DFT (PBEsol) gives AlBN2 in P-4m2, No. 115 (biaxially strained by +3% in the (110) plane) a lattice constant a of 2.798 Å, a unit-cell edge length c of 8.470 Å, a crystal density of 3.301 g cm⁻³, an avg. NN distance r_NN of 1.731 Å, a shortest center-to-vertex distance in the N coordination polyhedron of 1.654 Å and a first-shell N bond distance (max.) of 1.867 Å.
r2SCAN meta-GGA predicts that CaLiP in P63/mmc, No. 194 has a harmonic average of the effective mass of holes over crystal directions of 0.301 mₑ.
TPSS gives CdHg3S4 in R3m, No. 160 (ε_[1-100] = +1.6%, uniaxial) a theoretical energy gap of 0.0 eV.
DFT (PBEsol) gives hexagonal LiIO3 (ε_[0001] = -1%, uniaxial) an electron effective mass m* of 0.74 mₑ.
PET-MAD-S 1.6 (machine-learned potential) gives Au2AgSn4 in R-3m, No. 166 a frequency of the lowest Γ-point optical mode (negative values denote imaginary frequencies) of 32.58 1/cm.
PET-OMAD-S (machine-learned potential) gives NiPdAuZn3 in I4/mmm, No. 139 (biaxially strained by +1.5% in the (110) plane) an atomic volume of 14 Å³/atom.
DFT (PBEsol) gives Al3SbO7 in R3m, No. 160 a Debye temperature (elastic) of 585.8 K.
DFT (PBEsol) predicts that AgSnBi in P-43m, No. 215 has an atomic volume of 27 Å³/atom.
DFT-LDA gives Zr8Fe3Pt in C222, No. 21 ([001]–[010] shear strain: +2.4%) a theoretical energy gap of 0.0 eV.
r2SCAN meta-GGA gives Y6AsP4Bi in C2/m, No. 12 (ε_[001] = +0.8%, uniaxial) a lattice constant a of 7.116 Å, a unit-cell edge length b of 12.33 Å, a unit-cell edge length c of 7.176 Å, a crystal density of 5.280 g cm⁻³, an avg. NN distance r_NN of 2.832 Å and a shortest center-to-vertex distance in the Y coordination polyhedron of 2.794 Å.
DFT (PBEsol) predicts that NaSmSe2 in R-3m has a lattice constant a of 4.207 Å, a unit-cell edge length c of 20.40 Å, a crystal density of 5.279 g cm⁻³ and an avg. NN distance r_NN of 2.932 Å. Experimentally, it has a = 4.202, c = 20.8 Å (NaFeO2 type).
PBEsol+DMFT predicts that ZnRhCo2C in P4/mmm, No. 123 has a largest local d moment surviving at long times in the paramagnet of 0.503 μ_B, a max. d-shell μ_inst of 1.473 μ_B and a quasiparticle mass enhancement 1/Z of 2.144.
r2SCAN meta-GGA gives MgZn4Se2Te3 in R3m, No. 160 (ε_[11-20] = +1%, uniaxial) an average lateral strain of -0.286 %.
r2SCAN meta-GGA predicts that Cs2K2ZrSe4 in C222, No. 21 has a theoretical lowest direct bandgap of 2.878 eV.
PET-MAD-S 1.6 (machine-learned potential) predicts that CsBiS2 in R3m has an elastic stiffness constant C44 of 21.41 GPa, an isotropic Poisson ratio (VRH) of 0.270, a longitudinal sound velocity v_l (polycrystalline) of 3.466 km/s, a transverse elastic wave velocity in the polycrystal of 1.947 km/s and a Debye temperature (elastic) of 205.7 K.
r2SCAN meta-GGA predicts that FeRhPt4 in Amm2, No. 38 (in the FeRhNi4 lattice) has a reflectance at 589 nm of 72.15 %, a n at 589 nm of 3.190, an absorption index k at 589 nm of 5.317, a n at 193 nm of 1.228 and an absorption index k at 193 nm of 2.336.
DFT (PBEsol) gives Mg2Cd2ZnTe5 in R3m a theoretical energy gap of 0.0 eV.
SevenNet-0 (machine-learned potential) predicts that Ti4FeAu3 in P4/mmm (-1.5% biaxial strain in the (110) plane) has an atomic volume of 16 Å³/atom.
r2SCAN meta-GGA predicts that TaNi3 in Pm-3m (on the lattice of TaRh3) has an avg. NN distance r_NN of 2.736 Å and a mean bond length between the Ni site and its 12 nearest neighbours of 2.736 Å.
PET-OMat-S (machine-learned potential) gives Cr4Ga in I4/m, No. 87 an elastic stiffness constant C44 of 107.5 GPa, an isotropic Poisson ratio (VRH) of 0.289, a longitudinal sound velocity v_l (polycrystalline) of 6.513 km/s, a transverse elastic wave velocity in the polycrystal of 3.549 km/s and a Debye temperature (elastic) of 514.1 K.
PET-OMat-S (machine-learned potential) predicts that Cs2ZrClBr5 in I4mm, No. 107 has an elastic stiffness constant C44 of 4.20 GPa, an isotropic Poisson ratio (VRH) of 0.296, a longitudinal sound velocity v_l (polycrystalline) of 1.795 km/s, a transverse elastic wave velocity in the polycrystal of 0.966 km/s and a Debye temperature (elastic) of 94.69 K.
MACE-MPA-0 (machine-learned potential) gives Pb2ZrTiO6 in Pmm2, No. 25 (biaxially strained by -0.75% in the (001) plane) (remark: doubtful: it relaxed to a cell whose proportions differ from the given one's by over 8%) a strain-induced change in total energy of 0.271 meV atom⁻¹ and an average in-plane stress (tensile positive) of -0.360 GPa.
r2SCAN meta-GGA gives LiHgSeH in R-3m, No. 166 an electron effective mass m* of 0.16 mₑ.
HSE06+D3 predicts that C12H18Cd2Cl4N6S2 in P-1, No. 2 has an atomic volume of 12 Å³/atom. In the lab, C12H18Cd2Cl4N6S2 (P-1) shows a volume of 12.17 Å³/atom (150 K, diffraction).